Simulation summary

fluorite calcium difluoride, uniaxial [001] strain of +2% | DFT-PBEsol (remark: without LO-TO splitting) | highest phonon wavenumber at q = 0 (without LO–TO splitting) 322 cm^-1; vs measured: unstrained CaF2 (fluorite, Fm-3m): highest zone-centre phonon 323 cm⁻¹ (single crystal, 300 K, Raman spectroscopy)
MoWC₂ in Pmm2, #25 | MS2 | density of states within about 0.2 eV of the Fermi energy 0.180 states/eV per atom | ⟨vF⟩ 4.877 10⁵ m/s
AlTa₂N₃ in P6̄, #174 | DFT-PBEsol | enthalpy of formation -1.0 eV per atom
ZrHfSi₂O₈ in Pmmm, #47 | optB88-vdW | average volume per atom 11 Å³ per atom
TiZrHf₂O₈ in Cm, #8 | DFT (r2SCAN) | shortest O–X distance (X in the first shell) 1.934 angstrom | distance from oxygen to the furthest atom in its first coordination sphere 2.194 angstrom
MoSnS₄ in P6̄m2, #187, biaxial ε∥ = -1%, (0001) plane | B3LYP | computed minimum direct energy gap 2.267 eV
Cs2AuSbI6 in P4/mmm | PET-MAD-S 1.6 (machine-learned potential) | bulk modulus 20 GPa
Hf₄CN₃ in Cmmm, #65, biaxial ε∥ = +2%, (100) plane | DFT-PBEsol | computed electronic band gap 0.0 eV
MnAs₂FeO₆ in R3, #146, lattice parameters set to MnSb₂FeO₆ values | PW91 | net magnetization 0.1 Bohr magnetons per atom
magnesium carbonate in Pnma, #62 | DFT-PBE | average volume per atom 10 Å³ per atom; vs measured: MgCO3 (R-3c): volume 9.32 Å³/atom (diffraction)
WSTe in P6₃mc, #186 | PBE+D3(BJ) | density 9.318 g/cm^3 | mean nearest-neighbour (NN) spacing 2.523 angstrom | lattice constant a 3.319 angstrom | cell length c 12.83 angstrom | mean bond length between the W site and its 6 nearest neighbours 2.572 angstrom
ZnMnS₂ in Cm, #8, biaxial ε∥ = +2%, (010) plane | DFT-PBEsol | net magnetization 0.0 Bohr magnetons per atom